1. Ni$_{6}$Ge$_{2}$P (space group P-62m, hexagonal), external pressure of 4 GPa: PET-MAD-S 1.6 (machine-learned potential) volume per atom 11.3 Å^3/atom
2. GeBiSbTe4 (space group I-4m2): PET-OMAD-S (machine-learned potential) volume per atom 31.3 Å^3/atom
3. ZnSnN2 (space group R3m), at 10 GPa: PET-OMAD-S+D3(BJ) (machine-learned potential) volume per atom 12.4 Å^3/atom
4. Si$_{3}$Ge$_{5}$ (space group Pmm2, orthorhombic), (100) plane strained biaxially by +0.75%: Tersoff (force field) volume per atom 21.8 Å^3/atom
5. Ta (space group Im-3m, cubic): AM05 volume per atom 17.7 Å^3/atom [experiment: volume 18.06 Å³/atom (diffraction)]
6. Pt (space group Fm-3m): r2SCAN volume per atom 15.3 Å^3/atom [experiment: volume 15.09 Å³/atom (diffraction)]
7. W2Mo2S5Se3 (space group P3m1): CHGNet 0.3.0+D3(BJ) (machine-learned potential) volume per atom 18.4 Å^3/atom
8. WMo (space group R-3m, rhombohedral): EAM (force field) volume per atom 15.9 Å^3/atom
9. MgHg$_{4}$S$_{5}$ (space group I-4, tetragonal): PET-MAD-S 1.6+D3(BJ) (machine-learned potential) volume per atom 25.0 Å^3/atom
10. TaNbAsP (space group Imm2, orthorhombic): PET-MAD-S 1.6 (machine-learned potential) volume per atom 16.7 Å^3/atom
11. SnSi$_{5}$ (space group P3m1, trigonal): PBE volume per atom 22.8 Å^3/atom
12. SrBaZr$_{2}$O$_{6}$ (space group P4/mmm, tetragonal): PET-MAD-S 1.6 (machine-learned potential) volume per atom 14.5 Å^3/atom
13. Na3CoNiO4 (space group Cmcm): PBE+U volume per atom 13.3 Å^3/atom
14. beta-LiAl (space group Fd-3m, cubic): PET-OMAD-S (machine-learned potential) volume per atom 15.8 Å^3/atom
15. GeSi$_{5}$ (space group C2/m, monoclinic), +1% [010] uniaxial strain: Tersoff (force field) volume per atom 20.5 Å^3/atom
16. cubic SrTiO$_{3}$, +2% [001] uniaxial strain: r2SCAN volume per atom 12.1 Å^3/atom [experiment: unstrained SrTiO3 (Pm-3m): volume 11.85 Å³/atom (diffraction)]
17. Mg$_{2}$CdCaO$_{4}$ (space group Cm, monoclinic): r2SCAN volume per atom 14.4 Å^3/atom
18. Hf$_{2}$WTi$_{2}$C$_{5}$ (space group R3m, rhombohedral): LAK volume per atom 11.3 Å^3/atom
19. HfNbTi2O8 (space group Pmmm): PBEsol volume per atom 11.2 Å^3/atom
20. ScCu$_{2}$ (space group I4/mmm, tetragonal): PBE+rVV10L volume per atom 15.1 Å^3/atom
21. SiO$_{2}$ (space group P6$_{3}$22, hexagonal), (11-20) plane strained biaxially by +1.5%: Tersoff (force field) volume per atom 16.6 Å^3/atom [experiment: unstrained SiO2 (P3121): volume 12.62 Å³/atom (diffraction)]
22. Li$_{4}$ScNbN$_{4}$ (space group P2/m, monoclinic), -3% [100] uniaxial strain: PET-MAD-S 1.6 (machine-learned potential) volume per atom 9.3 Å^3/atom
23. rock-salt PbS: PBEsol volume per atom 25.7 Å^3/atom [experiment: volume 26.15 Å³/atom (diffraction)]
24. Mg$_{4}$ZnO$_{5}$ (space group I4/m, tetragonal): MACE-MPA-0 (machine-learned potential) volume per atom 9.7 Å^3/atom
25. AuCu2Ti (space group F-43m): SevenNet-l3i5 (machine-learned potential) volume per atom 14.7 Å^3/atom
26. LaY$_{4}$P$_{5}$ (space group R-3m, rhombohedral): PBE volume per atom 23.7 Å^3/atom
27. Sn3GeO8 (space group Immm): SevenNet-l3i5 (machine-learned potential) volume per atom 11.9 Å^3/atom
28. EuGaAl3 (space group I-4m2): PBEsol volume per atom 20.3 Å^3/atom
29. Cd$_{3}$MgS$_{3}$Se (space group P3m1, trigonal): PET-MAD-S 1.6 (machine-learned potential) volume per atom 25.5 Å^3/atom
30. SnSi2Ge3 (space group P3m1), -1.6% biaxial strain in the (11-20) plane: PET-OMat-S (machine-learned potential) volume per atom 23.9 Å^3/atom
31. BPO$_{4}$ (space group P1, triclinic), (001) plane strained biaxially by -3%: PBEsol volume per atom 9.5 Å^3/atom [experiment: unstrained BPO4 (P3121): volume 9.48 Å³/atom (diffraction)]
32. LaTeCl (space group P4/nmm, tetragonal), -3.6% [110] uniaxial strain: PET-OMat-S (machine-learned potential) volume per atom 28.2 Å^3/atom